First-principles data

crystal & space group & system & experimental value & functional & result \\
\hline
MnMoGe$_2$ & P2$_1$, no. 4 & +2% isotropic strain within the (001) plane & - & GGA-PBE & lattice constant a 5.032 Å; lattice constant b 4.980 Å; lattice constant c 4.882 Å; density 8.040 g/cm³; mean distance to the nearest neighbour 2.515 Å; shortest distance from Ge to its first shell of neighbours 2.510 Å \\
CdCl$_2$ & R-3m, no. 166 & - & a = 3.86, c = 17.5 Å (C19), density 4.05 g/cm³ (hexagonal) & PBE+D3(BJ) & lattice constant a 3.858 Å; lattice constant c 17.46 Å; density 4.057 g/cm³; mean distance to the nearest neighbour 2.655 Å \\
FeMnCdPb & P4mm & at 4.5 GPa & - & GGA-PBEsol & lattice constant a 3.346 Å; lattice constant c 5.912 Å; density 10.80 g/cm³; mean distance to the nearest neighbour 2.769 Å; shortest distance from Pb to its first shell of neighbours 2.782 Å; longest distance from Pb to its first shell of neighbours 3.346 Å \\
TaNbSSe3 & P3m1 & -1.5% biaxial strain in the (0001) plane & - & PBE+D3(BJ) & lattice constant a 3.343 Å; lattice constant c 24.51 Å; density 7.600 g/cm³; mean distance to the nearest neighbour 2.540 Å; shortest distance from S to its first shell of neighbours 2.457 Å; longest distance from S to its first shell of neighbours 2.459 Å \\
WSSe & P-3m1, no. 164 & -1.5% isotropic strain within the (0001) plane & - & PBE+D3(BJ) & lattice constant a 3.168 Å; lattice constant c 12.54 Å; density 8.989 g/cm³; mean distance to the nearest neighbour 2.443 Å; shortest distance from W to its first shell of neighbours 2.403 Å; longest distance from W to its first shell of neighbours 2.524 Å \\
BaAuInAs$_2$ & P3m1, no. 156 & -3% uniaxial strain parallel to [0001] & - & GGA-PBEsol & lattice constant a 4.475 Å; lattice constant c 7.656 Å; density 7.491 g/cm³; mean distance to the nearest neighbour 2.765 Å; shortest distance from As to its first shell of neighbours 2.587 Å; longest distance from As to its first shell of neighbours 2.763 Å \\
Si$_5$GeN$_8$ & Pm, no. 6 & -0.8% isotropic strain within the (100) plane & - & GGA-PBEsol & lattice constant a 7.698 Å; lattice constant b 2.916 Å; lattice constant c 7.639 Å; density 3.615 g/cm³; mean distance to the nearest neighbour 1.737 Å; shortest distance from Ge to its first shell of neighbours 1.792 Å \\
TaVSe$_5$ & I4mm, no. 107 & at 1.5 GPa & - & GGA-PBEsol & lattice constant a 6.562 Å; lattice constant c 11.36 Å; density 4.254 g/cm³; mean distance to the nearest neighbour 2.309 Å; shortest distance from Ta to its first shell of neighbours 2.337 Å; longest distance from Ta to its first shell of neighbours 2.437 Å \\
WS$_3$ & P6/mmm, no. 191 & at 6 GPa & - & GGA-PBEsol & lattice constant a 8.800 Å; lattice constant c 4.547 Å; density 4.574 g/cm³; mean distance to the nearest neighbour 2.282 Å; shortest distance from S to its first shell of neighbours 2.273 Å; longest distance from S to its first shell of neighbours 2.291 Å \\
Sr$_2$MnCoO$_6$ & P4/mmm, no. 123 & -1% uniaxial strain parallel to [110] & - & GGA-PBEsol & lattice constant a 5.368 Å; lattice constant c 3.737 Å; density 5.939 g/cm³; mean distance to the nearest neighbour 2.031 Å; shortest distance from Co to its first shell of neighbours 1.868 Å; longest distance from Co to its first shell of neighbours 1.929 Å \\
RbZn$_4$As$_3$ & P4/mmm, no. 123 & +0.8% uniaxial strain parallel to [110] & unstrained RbZn4As3 (P4/mmm): a = 4.171, c = 10.355 Å (200 K, diffraction) & GGA-PBEsol & lattice constant a 4.136 Å; lattice constant c 10.20 Å; density 5.441 g/cm³; mean distance to the nearest neighbour 2.642 Å; shortest distance from Zn to its first shell of neighbours 2.488 Å; longest distance from Zn to its first shell of neighbours 3.221 Å \\
ZrSn3Se8 & P-3m1 & +3% uniaxial strain along [1-100] & - & PBE+D3(BJ) & lattice constant a 7.803 Å; lattice constant c 5.902 Å; density 5.866 g/cm³; mean distance to the nearest neighbour 2.714 Å; shortest distance from Se to its first shell of neighbours 2.707 Å; longest distance from Se to its first shell of neighbours 2.775 Å \\